At the AM05 level, Ruddlesden-Popper TiSr<sub>2</sub>O<sub>4</sub> [I4/mmm] shows a calculated widest band gap in the vicinity of the Fermi level of 1.984 eV and a calculated gap between the highest occupied and lowest unoccupied levels of 1.984 eV. Measurements on it find a band gap of 3.52 eV (powder, 295 K, diffuse reflectance).
According to r²SCAN, Pt<sub>Fe</sub> in rhombohedral LiLa<sub>2</sub>FeO<sub>6</sub> (lithium lanthanum iron oxide) [R-3] (1 out of 4) (remark: not the ground state) has a calculated widest band gap in the vicinity of the Fermi level of 0.884 eV and a calculated gap between the highest occupied and lowest unoccupied levels of 0.000 eV.
According to r²SCAN, S<sub>Se</sub> (3-fold site) in a sheet of Bi<sub>2</sub>Se<sub>2</sub>Te (7.14% S substitution) has a calculated widest band gap in the vicinity of the Fermi level of 1.217 eV and a calculated gap between the highest occupied and lowest unoccupied levels of 1.217 eV.
At the LDA level, tetragonal Ga<sub>4</sub>AlAs<sub>5</sub> (gallium aluminum arsenide) [I-4] shows a calculated widest band gap in the vicinity of the Fermi level of 0.766 eV and a calculated gap between the highest occupied and lowest unoccupied levels of 0.766 eV. As measured, Al0.2Ga0.8As (alloy, F-43m) has a band gap of 1.76 eV (film, low temperature, -400 mV bias, photocurrent onset).
According to r2SCAN+D3(BJ)-ATM, N<sub>O</sub> (site 2 of 3) in monoclinic GeS<sub>2</sub>O<sub>8</sub> [C2/m] (1 out of 24) has a calculated widest band gap in the vicinity of the Fermi level of 1.630 eV and a calculated gap between the highest occupied and lowest unoccupied levels of 1.630 eV.
According to AM05, rhombohedral CdAl<sub>2</sub>SnO<sub>6</sub> (cadmium aluminum tin oxide) [R3] has a calculated widest band gap in the vicinity of the Fermi level of 2.288 eV and a calculated gap between the highest occupied and lowest unoccupied levels of 2.288 eV.
At the GGA-PBEsol level, Se<sub>O</sub> (1-fold site) in alpha-V<sub>2</sub>O<sub>5</sub> [Pmmn] (1 out of 20) shows a calculated widest band gap in the vicinity of the Fermi level of 0.889 eV and a calculated gap between the highest occupied and lowest unoccupied levels of 0.889 eV. Measurements on undoped V2O5 (Pmmn) find a band gap of 2.24 eV (single crystal).
At the DD-r2SCANH level, Sn<sub>Si</sub> in ilmenite-type ZnSiO<sub>3</sub> (25% Sn substitution) shows a calculated widest band gap in the vicinity of the Fermi level of 6.519 eV and a calculated gap between the highest occupied and lowest unoccupied levels of 6.519 eV.
According to r2SCAN+D3(BJ), cubic perovskite VCsF<sub>3</sub> has a calculated widest band gap in the vicinity of the Fermi level of 2.830 eV and a calculated gap between the highest occupied and lowest unoccupied levels of 2.830 eV.
At the GGA-PBEsol level, Cd<sub>Nb</sub> in rhombohedral NbLiO<sub>3</sub> [R3c] (1 out of 8) (remark: doubtful) shows a calculated widest band gap in the vicinity of the Fermi level of 2.981 eV. Experimentally, undoped NbLiO3 (R3c) has a band gap of 4.0 eV (approximate).
According to r2SCAN+D3(BJ)-ATM, orthorhombic BaTi<sub>2</sub>HfO<sub>6</sub> (barium titanium hafnium oxide) [Pmn2<sub>1</sub>] has a calculated widest band gap in the vicinity of the Fermi level of 2.756 eV and a calculated gap between the highest occupied and lowest unoccupied levels of 0.398 eV.
At the LDA level, a neutral O vacancy (site 1 of 6) in Hf2SnGeO8 [Pmmm] (24-atom cell) shows a calculated widest band gap in the vicinity of the Fermi level of 1.857 eV and a calculated gap between the highest occupied and lowest unoccupied levels of 1.857 eV.
At the HSE06 level, Si<sub>Sb</sub> in triclinic Cs<sub>2</sub>SbSnH [P-1] (1 out of 6) shows a calculated widest band gap in the vicinity of the Fermi level of 0.611 eV, a calculated gap between the highest occupied and lowest unoccupied levels of 0.611 eV, a total spin moment per cell of 1 Bohr magnetons and a highest spin magnetic moment among all atomic sites of 0.180 Bohr magnetons.
At the HSE06 level, Mo substituting for Te (4-fold site) in Ga2Te5 [I4/m] (1 in 20) shows a calculated widest band gap in the vicinity of the Fermi level of 1.529 eV, a calculated gap between the highest occupied and lowest unoccupied levels of 1.529 eV, a total spin moment per cell of 4 Bohr magnetons and a highest spin magnetic moment among all atomic sites of 3.282 Bohr magnetons. In the lab, Ga2Te5 (I4/m) shows a smallest direct gap of 1.36 eV (film, optical absorption corrected for scattering).
According to HSE06, O<sub>i</sub> (q = 0) in orthorhombic FeAs<sub>2</sub>O [Pmc2<sub>1</sub>] (32-atom simulation cell) has a calculated widest band gap in the vicinity of the Fermi level of 1.397 eV, a calculated gap between the highest occupied and lowest unoccupied levels of 1.397 eV, a total spin moment per cell of 0.000 Bohr magnetons and a highest spin magnetic moment among all atomic sites of 3.578 Bohr magnetons.
According to ωB97X, tsumoite (BiTe) (remark: doubtful) has a calculated widest band gap in the vicinity of the Fermi level of 2.493 eV and a calculated gap between the highest occupied and lowest unoccupied levels of 2.493 eV.
At the GGA-PBEsol level, In<sub>Hg</sub> (site 2 of 2) in monoclinic MgCd<sub>3</sub>Hg<sub>2</sub>Te<sub>6</sub> (magnesium cadmium mercury telluride) [C2] (1 out of 6) shows a calculated widest band gap in the vicinity of the Fermi level of 0.396 eV and a calculated gap between the highest occupied and lowest unoccupied levels of 0.000 eV.
At the r2SCAN+D3(BJ)-ATM level, Hg<sub>Ga</sub> (site 1 of 3) in alpha-GaTe (8.33% Hg substitution) shows a calculated widest band gap in the vicinity of the Fermi level of 1.076 eV and a calculated gap between the highest occupied and lowest unoccupied levels of 0.000 eV. Measurements on undoped GaTe (C2/m) find a band gap of 1.69 eV (298 K).
At the DD-PBE0 level, Va<sub>Cs</sub> (q = 0) (site 2 of 2) in orthorhombic Cs<sub>3</sub>Li<sub>2</sub>Br<sub>5</sub> (cesium lithium bromide) [Imm2] (30-atom simulation cell) (remark: doubtful: the k-mesh, or the interpolation on it, may be too coarse) shows a calculated widest band gap in the vicinity of the Fermi level of 5.955 eV, a calculated gap between the highest occupied and lowest unoccupied levels of 0.000 eV and a total spin moment per cell of 1 Bohr magnetons.
At the r2SCAN+D3(BJ) level, trigonal Zr<sub>2</sub>Hf<sub>3</sub>SSe<sub>9</sub> [P3m1] shows a calculated widest band gap in the vicinity of the Fermi level of 0.664 eV and a calculated gap between the highest occupied and lowest unoccupied levels of 0.664 eV.
At the HSE06 level, Mo2S3Te [Pmm2] shows a calculated widest band gap in the vicinity of the Fermi level of 0.762 eV and a calculated gap between the highest occupied and lowest unoccupied levels of 0.762 eV.
At the HISS level, Ga<sub>W</sub> in wolframite-type WNiO<sub>4</sub> (1 out of 4) (remark: not the ground state) shows a calculated widest band gap in the vicinity of the Fermi level of 1.840 eV, a calculated gap between the highest occupied and lowest unoccupied levels of 1.840 eV, a total spin moment per cell of 5 Bohr magnetons and a highest spin magnetic moment among all atomic sites of 1.755 Bohr magnetons. Experiment gives WNiO4 (P2/c) an optical gap of 3.0 eV (from a Tauc plot that assumes an indirect gap, at room temperature, by optical absorption, on a platelet of compacted powder).
According to SCAN, trigonal Al<sub>5</sub>GaAs<sub>2</sub>Sb<sub>4</sub> [P3m1] has a calculated widest band gap in the vicinity of the Fermi level of 0.469 eV and a calculated gap between the highest occupied and lowest unoccupied levels of 0.469 eV.
According to HSE06, Ti<sub>Al</sub> in tetragonal Mg<sub>2</sub>AgAlTe<sub>4</sub> (magnesium silver aluminum telluride) [I-42m] (1 out of 5) (remark: doubtful) has a calculated widest band gap in the vicinity of the Fermi level of 2.260 eV.
According to HSE06, Ni<sub>Sb</sub> (q = 0) in trigonal NiBa<sub>3</sub>Sb<sub>2</sub>O<sub>9</sub> [P-3m1] (30-atom simulation cell) (remark: doubtful: the moment doesn't fit the electron count, so bands are partly filled on this k-mesh) has a calculated widest band gap in the vicinity of the Fermi level of 1.335 eV, a calculated gap between the highest occupied and lowest unoccupied levels of 0.000 eV, a total spin moment per cell of 6 Bohr magnetons and a highest spin magnetic moment among all atomic sites of 1.708 Bohr magnetons.
At the HSE06 level, Y<sub>i</sub> (q = 0) in rhombohedral Y<sub>3</sub>Sc<sub>4</sub>N<sub>7</sub> (yttrium scandium nitride) [R-3m] (42-atom simulation cell) shows a calculated widest band gap in the vicinity of the Fermi level of 0.781 eV and a calculated gap between the highest occupied and lowest unoccupied levels of 0.000 eV.
According to HSE06, Cl<sub>Te</sub> (site 1 of 4) in monoclinic HgZn<sub>3</sub>Te<sub>4</sub> (mercury zinc telluride) [Pm] (1 out of 16) has a calculated widest band gap in the vicinity of the Fermi level of 1.229 eV and a calculated gap between the highest occupied and lowest unoccupied levels of 0.000 eV.
At the HSE06 level, Si<sub>Se</sub> (site 1 of 2) in orthorhombic Sc<sub>2</sub>Se<sub>3</sub> (scandium selenide) [Fddd] (1 out of 24) shows a calculated widest band gap in the vicinity of the Fermi level of 0.881 eV, a calculated gap between the highest occupied and lowest unoccupied levels of 0.881 eV, a total spin moment per cell of 2 Bohr magnetons and a highest spin magnetic moment among all atomic sites of 0.410 Bohr magnetons. Experimentally, undoped Sc2Se3 (Fddd) has a band gap of 2.13 eV.
At the MS1 level, orthorhombic GaIn<sub>5</sub>P<sub>5</sub>Sb [Pmm2] shows a calculated widest band gap in the vicinity of the Fermi level of 0.357 eV and a calculated gap between the highest occupied and lowest unoccupied levels of 0.357 eV.
According to GW (G0W0@HSE06), monoclinic AlGa<sub>4</sub>AsSb<sub>4</sub> [Cm] has a calculated widest band gap in the vicinity of the Fermi level of 1.087 eV and a calculated gap between the highest occupied and lowest unoccupied levels of 1.087 eV.
According to N12, BaCrO4 [I41/a] has a calculated widest band gap in the vicinity of the Fermi level of 2.623 eV and a calculated gap between the highest occupied and lowest unoccupied levels of 2.623 eV. Experimentally, BaCrO4 (Pnma) has a band gap of 2.63 eV.
According to r2SCAN+D3(BJ)-ATM, monoclinic B<sub>8</sub>PAs<sub>6</sub>Sb [Cm] has a calculated widest band gap in the vicinity of the Fermi level of 1.050 eV and a calculated gap between the highest occupied and lowest unoccupied levels of 1.050 eV.